| Compound | Space group | System | Theory | Remark | Result | measured |
|---|---|---|---|---|---|---|
| intermetallic Ir$_{2}$RhPt | I4/mmm | - | GGA-PBEsol | - | density of states within about 0.2 eV of the Fermi level 1.255 states/eV per atom; mean Fermi velocity 4.509 10⁵ m/s; shear modulus (Hill average) 179.9 GPa; Young's modulus (Hill average) 458.6 GPa; elastic constant C11 535.2 GPa; elastic constant C12 235.5 GPa | - |
| NiTe | P63/mmc | on the lattice of PdTe | r2SCAN meta-GGA | doubtful | density of states within about 0.2 eV of the Fermi level 0.724 states/eV per atom | - |
| Hf$_{4}$CN$_{3}$ | Pm$\bar{3}$m | at the lattice parameters of Ti$_{4}$CN$_{3}$ | GGA-PBEsol | - | density of states within about 0.2 eV of the Fermi level 0.215 states/eV per atom | - |
| calcium zinc antimonide (CaZn$_{2}$Sb$_{2}$) | P$\bar{3}$m1 | biaxial ε$_{∥}$ = +2%, (0001) plane | GGA-PBEsol | doubtful | density of states within about 0.2 eV of the Fermi level 0.069 states/eV per atom | - |
| intermetallic NiIr$_{3}$ | P4/mmm | - | WC | - | density of states within about 0.2 eV of the Fermi level 1.108 states/eV per atom; mean Fermi velocity 4.106 10⁵ m/s | - |
| intermetallic YAu | Pm$\bar{3}$m | at the lattice parameters of ScAu | DFT-LDA | - | density of states within about 0.2 eV of the Fermi level 0.635 states/eV per atom; mean Fermi velocity 6.546 10⁵ m/s | - |
| CsCl-type SiRu | - | - | r2SCAN meta-GGA | - | density of states within about 0.2 eV of the Fermi level 0.113 states/eV per atom; Drude plasma energy (mean over directions) 5.758 eV; resistivity times mean free path, ρλ (mean over directions) 17.84 10⁻¹⁶ Ω m² | - |
| VWCN | R3m | - | r2SCAN meta-GGA | - | density of states within about 0.2 eV of the Fermi level 0.417 states/eV per atom; mean Fermi velocity 4.691 10⁵ m/s; Drude plasma energy (mean over directions) 5.217 eV; Drude plasma energy (in the basal plane) 6.118 eV; Drude plasma energy (along c) 2.605 eV; resistivity times mean free path, ρλ (mean over directions) 9.344 10⁻¹⁶ Ω m² | - |
| cubic lanthanum dihydride | - | - | GGA-PBEsol | - | density of states within about 0.2 eV of the Fermi level 0.318 states/eV per atom; mean Fermi velocity 5.070 10⁵ m/s; Drude plasma energy (mean over directions) 3.927 eV; resistivity times mean free path, ρλ (mean over directions) 16.88 10⁻¹⁶ Ω m² | LaH2 (Fm-3m): plasma energy 3.88 eV (film, ellipsometry) |
| face-centered cubic gold | - | - | GGA-PBEsol | - | density of states within about 0.2 eV of the Fermi level 0.284 states/eV per atom; mean Fermi velocity 13.36 10⁵ m/s; shear modulus (Hill average) 23.87 GPa; Young's modulus (Hill average) 68.51 GPa; elastic constant C11 192.8 GPa; elastic constant C12 166.1 GPa | shear modulus 28.5 GPa (fcc), Young's modulus 81 GPa (fcc), C11 186 GPa (single crystal, 298 K, adiabatic), C12 163 GPa (single crystal, 300 K) |
| hcp Re | P63/mmc | +1.5% biaxial strain in the (10-10) plane | LDA+SOC | - | density of states within about 0.2 eV of the Fermi level 0.743 states/eV per atom | - |
| D022 titanium trialuminide | - | - | DFT-LDA | - | density of states within about 0.2 eV of the Fermi level 0.425 states/eV per atom; mean Fermi velocity 4.643 10⁵ m/s | - |
| vanadium niobium carbide (VNbC) | I$\bar{4}$m2 | at the lattice parameters of VMoC | DFT-LDA | - | density of states within about 0.2 eV of the Fermi level 0.834 states/eV per atom | - |
| intermetallic BaSn | Cmcm | - | GGA-PBEsol | - | density of states within about 0.2 eV of the Fermi level 0.390 states/eV per atom; mean Fermi velocity 3.276 10⁵ m/s; Drude plasma energy (mean over directions) 1.809 eV; resistivity times mean free path, ρλ (mean over directions) 62.76 10⁻¹⁶ Ω m² | - |
| B2 PdIn | - | - | LAK | - | density of states within about 0.2 eV of the Fermi level 0.327 states/eV per atom; mean Fermi velocity 10.88 10⁵ m/s | - |
| zirconium hafnium carbide (Zr$_{2}$HfC$_{3}$) | P$\bar{3}$m1 | - | LDA (VWN) | - | density of states within about 0.2 eV of the Fermi level 0.148 states/eV per atom | - |
| rock-salt TiC | Fm-3m | - | r2SCAN meta-GGA | - | density of states within about 0.2 eV of the Fermi level 0.129 states/eV per atom | - |
| TaWMoAs3 | P3m1 | on the lattice of TaWMoP3 | PW91 | - | density of states within about 0.2 eV of the Fermi level 0.453 states/eV per atom | - |
| D022 VAl3 | I4/mmm | - | GGA-PBE | doubtful | density of states within about 0.2 eV of the Fermi level 0.203 states/eV per atom | - |
| AlB2-type vanadium diboride | P6/mmm | at a pressure of 15 GPa | r2SCAN meta-GGA | - | density of states within about 0.2 eV of the Fermi level 0.354 states/eV per atom; mean Fermi velocity 5.445 10⁵ m/s | - |
| NbC | Pm-3m | on the lattice of NbO | r2SCAN meta-GGA | - | density of states within about 0.2 eV of the Fermi level 0.921 states/eV per atom | - |
| NiAs-type SnCu | P63/mmc | +1.2% biaxial strain in the (0001) plane | GGA-PBE | - | density of states within about 0.2 eV of the Fermi level 0.342 states/eV per atom; mean Fermi velocity 10.94 10⁵ m/s; energy relative to the unstrained cell 2.717 meV/atom; mean in-plane stress, positive in tension 1.811 GPa | - |
| intermetallic Zr$_{2}$Ni | I4/mcm | at a pressure of 3 GPa | GGA-PBE | - | density of states within about 0.2 eV of the Fermi level 1.055 states/eV per atom | - |
| B2 ZrRu | Pm$\bar{3}$m | - | GGA-PBEsol | - | density of states within about 0.2 eV of the Fermi level 0.307 states/eV per atom; mean Fermi velocity 6.941 10⁵ m/s; shear modulus (Hill average) 85.22 GPa; Young's modulus (Hill average) 223.8 GPa; elastic constant C11 357.2 GPa; elastic constant C12 120.6 GPa | - |
| calcium palladium silicide (CaPd$_{2}$Si$_{2}$) | I4/mmm | - | AM05 | - | density of states within about 0.2 eV of the Fermi level 0.528 states/eV per atom | - |
| body-centered cubic sodium | - | shear strain of +2.25% between the [110] and [001] directions | GGA-PBEsol | - | density of states within about 0.2 eV of the Fermi level 0.459 states/eV per atom; mean Fermi velocity 10.70 10⁵ m/s; Drude plasma energy (mean over directions) 6.039 eV; resistivity times mean free path, ρλ (mean over directions) 13.93 10⁻¹⁶ Ω m²; energy relative to the unstrained cell 0.144 meV/atom; shear stress 0.089 GPa | unstrained Na (Im-3m): plasma energy 5.7 eV (Drude fit to optical data) |
| indium | Cmce | - | DFT-LDA | - | density of states within about 0.2 eV of the Fermi level 0.251 states/eV per atom; mean Fermi velocity 6.998 10⁵ m/s | - |
| yttrium boride (Y$_{2}$B) | R$\bar{3}$m | at the lattice parameters of Y$_{2}$C | r²SCAN+rVV10 | - | density of states within about 0.2 eV of the Fermi level 1.539 states/eV per atom; mean Fermi velocity 2.025 10⁵ m/s | - |
| diamond-cubic germanium | Fd$\bar{3}$m | - | GFN1-xTB (tight binding) | - | density of states within about 0.2 eV of the Fermi level 0.023 states/eV per atom | - |
| zinc-blende SnGe | - | (001)-plane biaxial strain: +1.6%, cell clamped out of plane | r²SCAN+D3(BJ) | - | density of states within about 0.2 eV of the Fermi level 0.017 states/eV per atom; energy relative to the unstrained cell 5.561 meV/atom; mean in-plane stress, positive in tension 1.933 GPa | - |
| Hf$_{2}$CN | R3m | - | r2SCAN meta-GGA | - | density of states within about 0.2 eV of the Fermi level 0.299 states/eV per atom; mean Fermi velocity 5.545 10⁵ m/s; Drude plasma energy (mean over directions) 4.255 eV; Drude plasma energy (in the basal plane) 4.147 eV; Drude plasma energy (along c) 4.463 eV; resistivity times mean free path, ρλ (mean over directions) 16.51 10⁻¹⁶ Ω m² | - |
| zirconium vanadium boride (ZrVB$_{2}$) | P4/mmm | at the lattice parameters of ZrVC$_{2}$ | r2SCAN meta-GGA | - | density of states within about 0.2 eV of the Fermi level 0.324 states/eV per atom; mean Fermi velocity 7.108 10⁵ m/s | - |